| formula | symmetry | case | theory | remark | result | experiment |
|---|---|---|---|---|---|---|
| rhombohedral ordered Mo₀.₇₅W₀.₂₅SSe | R3m | nanosheet, 2 layers | vdW-DF | doubtful | ionisation energy 4.6 eV | - |
| orthorhombic W₂TiMoSe₈ | Pmm2 | - | PBE+D3(BJ) | - | mean atomic volume 20 Å³/atom | - |
| cubic Co (cobalt) | Fm3̄m | (111) facet, 10.0 Å film | DFT-PBEsol | - | density of states within about 0.2 eV of the Fermi energy 1.081 states/eV per atom; spin polarization near E_F -72.26 %; maximum atom-resolved spin moment 1.824 Bohr magnetons | - |
| monoclinic PdTaNbS₆ | Cm | - | r2SCAN+D3(BJ) | - | a 11.80 Å; lattice constant b 3.276 Å; length of lattice vector c 9.947 Å | - |
| tetragonal Rb₂Mg₂SbBi | P4mm | - | DFT-PBE | - | a 4.973 Å; length of lattice vector c 8.706 Å | - |
| alpha-germanium monoselenide | Pnma | nanosheet, 1 layer | rev-vdW-DF2 | - | electron affinity χ 3.5 eV | GeSe (Pnma): electron affinity = 4.27 eV (ionisation energy less the band gap) |
| orthorhombic Co₃Re | Imm2 | - | PET-OMat-S (machine-learned potential) | - | incompressibility 239 GPa | - |
| SnGeSi | P3m1 | Tl substituting for Sn (next to 4 Ge), 1 in 8 | rSCAN | doubtful: it includes the strain energy of another functional's geometry | substitutional energy 0.8 eV | - |
| GaAl2N3 | P2 | neutral H interstitial, 24-atom cell, from the pure elements | PBEsol+D3(BJ) | doubtful: it includes the strain energy of another functional's geometry | E_f 3.0 eV | - |
| Ge3Si3N8 | R-3m | neutral Ge vacancy (6-fold site), 28-atom cell, from the pure elements | DFT-PBE | - | E_f 6.9 eV | - |
| monoclinic MnZnCl₄ | C2/m | nanosheet, 2 layers | rVV10 | - | cleavage energy E_cl 0.3 J m-2 | - |
| triclinic CuCo₂BiO₄ | P1̄ | Pd on the Cu site, 1 in 4 | DFT-PBEsol | - | substitutional energy -0.6 eV | - |
| CaY2Te3Se | Pm | - | DFT-PBEsol | - | longitudinal acoustic velocity (polycrystalline average) 3.694 km s⁻¹; transverse acoustic velocity v_T in polycrystalline form 2.170 km s⁻¹; θ_D from elastic constants 227.1 K | - |
| cubic PtSnS(001) surface | P2₁3 | 9.2 Å film | DFT-HSE06 | - | electron affinity χ 4.4 eV | - |
| C | Ia-3 | (001) surface, 4.5 Å film, hydrogen-capped | HSE06@PBE | - | electron affinity χ 0.9 eV | - |
| monoclinic GaAl₅Sb₆ | Cm | neutral Sb vacancy (site 6 of 6), 36-atom cell | DFT-PBE | doubtful | net spin magnetization integrated over the cell 0.137 Bohr magnetons; maximum atom-resolved spin moment 0.035 Bohr magnetons | - |